Calculated properties

Q: What does PBEsol give for CrNi4 in I4/m, no. 87?
A: The elastic constant C33 is 346.9 GPa, the elastic constant C44 is 171.2 GPa, the Poisson's ratio (Hill average) is 0.297, the longitudinal speed of sound in a polycrystal is 6.688 km/s, the transverse speed of sound in a polycrystal is 3.593 km/s and the elastic Debye temperature is 546.9 K.

Task: estimate the r2SCAN result for ZnAlAsTe in R3m, no. 160.
Answer: lowest optical phonon at the zone centre (negative if imaginary) 58.31 cm⁻¹, mean lattice thermal conductivity at 300 K 22.84 W/(m K), lattice thermal conductivity across the c axis at 300 K 24.52 W/(m K), lattice thermal conductivity along the c axis at 300 K 19.49 W/(m K) and mean lattice thermal conductivity at 300 K with a single isotope of each element 23.81 W/(m K)

Q: What does r2SCAN give for WRu in Cmmm?
A: The resistivity at 300 K is 15.4 μΩ cm.

Task: estimate the vdW-DF result for tetragonal BaMoO4 (+1.5% biaxial strain in the (001) plane).
Answer: energy relative to the unstrained cell 2.201 meV/atom and mean in-plane stress, positive in tension 1.275 GPa

Q: What does DD-r2SCANH give for Hf2PbSiO8 in Cmm2?
A: The calculated band gap is 3.69 eV.

Q: What does r2SCAN give for Mo2RhPt in Pmmm, no. 47?
A: The density of states within about 0.2 eV of the Fermi level is 0.681 states/eV per atom and the mean Fermi velocity is 4.526 10⁵ m/s.

Task: estimate the WC result for L12 Ni3Si (remark: without LO-TO splitting).
Answer: highest zone-center phonon 333 cm-1

Q: What does r2SCAN give for Cs2BaMg2S4 in C2/m, no. 12?
A: The volume is 31.8 Å³/atom.

Task: estimate the PBEsol+SOC result for Co4Al3Ge in P4/mmm, no. 123.
Answer: calculated band gap 0.00 eV

Q: What does r2SCAN give for Li2MgCdAs2 in P-4m2, no. 115?
A: The density is 4.154 g/cm³, the mean distance to the nearest neighbour is 2.681 Å, the lattice constant a is 4.399 Å, the lattice constant c is 6.205 Å and the mean distance from the As site to its 8 nearest neighbours is 2.692 Å.

Q: What does HSE06 give for Rh5Zn in Cmmm, no. 65?
A: The formation energy is -0.12 eV/atom.

Task: estimate the PBEsol result for Ag3Pt5 in Amm2, no. 38 (on the lattice of Ag3Au5) (remark: without LO-TO splitting).
Answer: highest zone-center phonon 167 cm-1

Q: What does rigid-ion Morse (force field) give for GeO2 in C2/m, no. 12?
A: The volume is 9.9 Å³/atom.
In experiments on GeO2 (P42/mnm), the volume is 9.26 Å³/atom (diffraction).

Q: What does r2SCAN give for Ca2PtP in Amm2, no. 38?
A: The volume is 22.9 Å³/atom.

Q: What does LDA give for 1T-TaS2 in P-3m1, no. 164 (+3.6% uniaxial strain along [11-20])?
A: The lowest optical phonon at the zone centre (negative if imaginary) is 225.2 cm⁻¹.

Task: estimate the r2SCAN result for Cs2HfCl6 in Fm-3m (remark: without LO-TO splitting).
Answer: highest zone-center phonon 326 cm-1

Task: estimate the PET-OMat-S+D3(BJ) (machine-learned potential) result for AlTe in R-3m, no. 166 (-0.75% biaxial strain in the (0001) plane).
Answer: energy relative to the unstrained cell 0.852 meV/atom and mean in-plane stress, positive in tension -0.603 GPa

Q: What does MACE-MPA-0 (machine-learned potential) give for InMnP in P4/nmm, no. 129 (on the lattice of MgMnP) (remark: without LO-TO splitting)?
A: The highest zone-center phonon is 372 cm-1.

Q: What does PET-OMAD-S (machine-learned potential) give for TiPdGe in P63/mmc, no. 194 (remark: without LO-TO splitting)?
A: The highest zone-center phonon is 264 cm-1.

Task: estimate the MACE-MPA-0 (machine-learned potential) result for TiNb4AlC2 in P-6m2, no. 187 (remark: without LO-TO splitting).
Answer: highest zone-center phonon 535 cm-1

Q: What does rMGGAC give for Fe6AlGaSi4 in I4/mmm, no. 139 (+1.5% uniaxial strain along [001])?
A: The density of states within about 0.4 eV of the Fermi level is 0.530 states/eV per atom.

Task: estimate the PBEsol result for CsK4CuO2Se in P4/mmm, no. 123 (-0.75% uniaxial strain along [001]) (remark: doubtful).
Answer: static dielectric constant 8.9

Task: estimate the HISS result for Hf2AlN3 in Immm.
Answer: calculated band gap 0.00 eV

Task: estimate the PBEsol result for Mg2Hg2Se3Te in R3m, no. 160.
Answer: volume 29.1 Å³/atom

Task: estimate the PBEsol result for YLaIrZn in F-43m, no. 216.
Answer: density of states within about 0.2 eV of the Fermi level 0.553 states/eV per atom, mean Fermi velocity 5.513 10⁵ m/s, shear modulus (Hill average) 27.28 GPa, Young's modulus (Hill average) 74.46 GPa, elastic constant C11 131.4 GPa and elastic constant C12 71.80 GPa

Q: What does PBEsol give for CsMgSb in P4/nmm, no. 129?
A: The hole mass (harmonic mean over directions) is 0.490 m_e, the shear modulus (Hill average) is 12.65 GPa, the Young's modulus (Hill average) is 31.33 GPa, the elastic constant C11 is 47.73 GPa and the elastic constant C12 is 6.48 GPa.

Task: estimate the PET-OMat-S (machine-learned potential) result for AuZnGa in P-62m, no. 189.
Answer: shear modulus (Hill average) 5.87 GPa, Young's modulus (Hill average) 17.11 GPa, elastic constant C11 108.4 GPa, elastic constant C12 91.00 GPa, elastic constant C13 60.19 GPa and elastic constant C33 56.41 GPa

Q: What does PET-MAD-S 1.6 (machine-learned potential) give for In2GaAsPSb in Cm, no. 8?
A: The elastic Debye temperature is 258.2 K.

Task: estimate the HSE12 result for Pb4Hg2Se4TeS in Cm (on the lattice of Cd4Hg2Se4TeS).
Answer: calculated smallest direct gap 1.177 eV

Task: estimate the r2SCAN result for Sr2V2O7 in C2/m, no. 12.
Answer: mean distance from Sr to its 6 nearest neighbours 2.510 Å

Task: estimate the PET-MAD-S 1.6+D3(BJ) (machine-learned potential) result for ordered Al0.25Ga0.75P in P3m1, no. 156 (+5.4% shear strain between [0001] and [1-100]).
Answer: lowest optical phonon at the zone centre (negative if imaginary) 66.11 cm⁻¹

Task: estimate the OFR2 result for Ti2TaLi in P4/mmm, no. 123 (remark: doubtful: it includes the strain energy of another functional's geometry).
Answer: formation energy 0.25 eV/atom